{"formula": "BeO", "sg": "P63/m, hexagonal", "xc": "B1WC", "computed band gap [eV]": 8.10, "measured": "BeO (P63mc): band gap = 10.5 eV"}
{"formula": "Mo4C3", "sg": "Cmmm, orthorhombic", "xc": "HSE06", "density of states within about 0.2 eV of the Fermi level [states/eV per atom]": 0.324}
{"formula": "InAl2GaP3As", "sg": "Amm2", "xc": "HSE06", "mean distance from Al to its 4 nearest neighbours [Å]": 2.403}
{"formula": "ZnCdMgTeSe2", "sg": "Pm, monoclinic", "xc": "DSH+SOC", "computed band gap [eV]": 2.33}
{"formula": "Ga6AgLa", "sg": "P4/mmm, tetragonal", "xc": "r2SCAN", "volume [Å³ per atom]": 19.8}
{"formula": "RuSi2", "sg": "Fm-3m, cubic", "xc": "LDA", "density of states within about 0.2 eV of the Fermi level [states/eV per atom]": 0.751, "mean Fermi velocity [10⁵ m/s]": 5.524}
{"formula": "ordered Cd0.6Zn0.4Se0.4Te0.6", "sg": "R3m, rhombohedral", "xc": "PBEsol", "elastic constant C13 [GPa]": 32.10, "elastic constant C33 [GPa]": 84.17, "elastic constant C44 [GPa]": 15.44, "Poisson's ratio (Hill average)": 0.335, "longitudinal speed of sound in a polycrystal [km/s]": 3.555, "transverse speed of sound in a polycrystal [km/s]": 1.772}
{"formula": "SnCs2Se3", "sg": "Cmcm, orthorhombic", "xc": "MACE-MPA-0+D3(BJ) (machine-learned potential)", "lowest optical phonon at the zone centre (negative if imaginary) [cm⁻¹]": 13.40}
{"formula": "LaGe2TaO8", "sg": "I-4, tetragonal", "xc": "r2SCAN", "remark": "without LO-TO splitting", "top optical phonon [cm⁻¹]": 793}
{"formula": "CdAgKS2", "sg": "P2/c, monoclinic", "xc": "DD-RSH-CAM", "computed smallest direct gap [eV]": 4.127, "measured": "CdAgKS2 (alloy, P-3m1): band gap = 1.92 eV (diffuse reflectance)"}
{"formula": "PbCdSn2Se4", "sg": "C2/m", "case": "+3% biaxial strain in the (010) plane", "xc": "HSE06", "remark": "without LO-TO splitting", "top optical phonon [cm⁻¹]": 153}
{"formula": "ZnBa2Si", "sg": "R3m, rhombohedral", "case": "in the Ba2AuSi lattice", "xc": "r2SCAN", "remark": "doubtful", "resistivity at 300 K [μΩ cm]": 115.1}
{"formula": "Sn3H12GaN", "sg": "R3m, rhombohedral", "xc": "PET-MAD-S 1.6+D3(BJ) (machine-learned potential)", "energy of formation [eV per atom]": 0.24}
{"formula": "AlNiHf2", "sg": "Pmm2, orthorhombic", "xc": "HSE06", "computed band gap [eV]": 0.00}
{"formula": "Al5As3Sb2", "sg": "Imm2", "xc": "LDA", "remark": "doubtful: it includes the strain energy of another functional's geometry", "energy of formation [eV per atom]": -0.31}
{"formula": "Ru3W", "sg": "P4/mmm, tetragonal", "xc": "PBEsol", "bulk modulus [GPa]": 334}
{"formula": "Ba4Tl3InAs4", "sg": "Cm", "xc": "r2SCAN", "hole mass (harmonic mean over directions) [m_e]": 0.521}
{"formula": "Al7Cu", "sg": "P-1, triclinic", "case": "in the AgAl7 lattice", "xc": "r2SCAN", "resistivity at 300 K [μΩ cm]": 6.3}
{"formula": "Al7Ag2", "sg": "P-31m, trigonal", "xc": "PBEsol", "resistivity at 300 K [μΩ cm]": 7.2}
{"formula": "BaCu2O2", "sg": "I41/amd", "xc": "PET-OMAD-S (machine-learned potential)", "bulk modulus [GPa]": 74}
{"formula": "Ag8SF6", "sg": "R-3, rhombohedral", "case": "ε_biax = +1% in the (10-10) plane", "xc": "r2SCAN", "volume [Å³ per atom]": 16.0}
{"formula": "AgAuZrHf", "sg": "P4mm, tetragonal", "xc": "GAM", "volume [Å³ per atom]": 20.4}
{"formula": "AgWTaTi", "sg": "P4mm, tetragonal", "case": "in the TiTaWRu lattice", "xc": "r2SCAN", "resistivity times mean free path, ρλ (in the basal plane) [10⁻¹⁶ Ω m²]": 8.636, "resistivity times mean free path, ρλ (along c) [10⁻¹⁶ Ω m²]": 7.742}
{"formula": "SnHgPbS3", "sg": "P3m1, trigonal", "xc": "PBEsol", "density [g/cm³]": 7.459, "mean distance to the nearest neighbour [Å]": 2.821, "lattice constant a [Å]": 4.059, "lattice constant c [Å]": 9.714, "mean distance from the Hg site to its 6 nearest neighbours [Å]": 2.774}
{"formula": "ordered ScAl0.5Ga0.5", "sg": "Fm-3m, cubic", "xc": "LDA", "density of states within about 0.2 eV of the Fermi level [states/eV per atom]": 0.393, "mean Fermi velocity [10⁵ m/s]": 3.074, "shear modulus (Hill average) [GPa]": 39.34, "Young's modulus (Hill average) [GPa]": 102.7, "elastic constant C11 [GPa]": 101.2, "elastic constant C12 [GPa]": 81.18}
{"formula": "GaCsSe2", "sg": "C2/c, monoclinic", "xc": "PBEsol", "hole mass (harmonic mean over directions) [m_e]": 1.251, "shear modulus (Hill average) [GPa]": 6.88, "Young's modulus (Hill average) [GPa]": 17.66, "Poisson's ratio (Hill average)": 0.283, "longitudinal speed of sound in a polycrystal [km/s]": 2.249}
{"formula": "AlAuLa", "sg": "Imm2, orthorhombic", "xc": "vdW-DF3-opt1", "density of states within about 0.4 eV of the Fermi level [states/eV per atom]": 0.658}
{"formula": "Ca2In2S5", "sg": "P-3m1", "case": "+1.6% biaxial strain in the (0001) plane", "xc": "PET-MAD-S 1.6+D3(BJ) (machine-learned potential)", "volume [Å³ per atom]": 25.3}
{"formula": "MgTi2Mo", "sg": "P4/mmm", "xc": "r2SCAN", "lowest optical phonon at the zone centre (negative if imaginary) [cm⁻¹]": 127.3}
{"formula": "Mg3BeTeS3", "sg": "Cm, monoclinic", "xc": "PBEsol", "transverse speed of sound in a polycrystal [km/s]": 2.688, "elastic Debye temperature [K]": 318.1}
{"formula": "Ag5H3F2", "sg": "C2/m", "xc": "PBEsol", "volume [Å³ per atom]": 11.6}
{"formula": "PbCo2La2Si", "sg": "P4mm, tetragonal", "case": "in the La2Co2GeSi lattice", "xc": "MACE-MPA-0 (machine-learned potential)", "remark": "without LO-TO splitting", "top optical phonon [cm⁻¹]": 340}